{"formula": "Sc2AlP3 (scandium aluminum phosphide)", "sg": "P-6m2", "case": "at 7.5 GPa", "xc": "DFT-LDA", "theoretical band gap [eV]": 0.00}
{"formula": "yttrium phosphate (YPO4)", "sg": "I4_1/amd", "case": "on the lattice of YAsO4", "experimental value": "unstrained YPO4 (I41/amd): optical gap = 8.55 eV (powder, 7 K, exciton peak in VUV luminescence excitation spectrum)", "xc": "HSE06@PBE", "theoretical band gap [eV]": 7.27}
{"formula": "Y2Ti2O5Se2", "sg": "I4/mmm", "case": "at 4 GPa", "xc": "DFT-LDA", "remark": "doubtful: the gap is so narrow that the bands may be crossed or inverted", "theoretical band gap [eV]": 0.06}
{"formula": "quartz-type germania", "case": "+1% biaxial strain in the (0001) plane", "experimental value": "unstrained GeO2 (hexagonal, quartz type, P3121): band gap = 6.6 eV", "xc": "HSE06@PBE", "theoretical band gap [eV]": 5.26}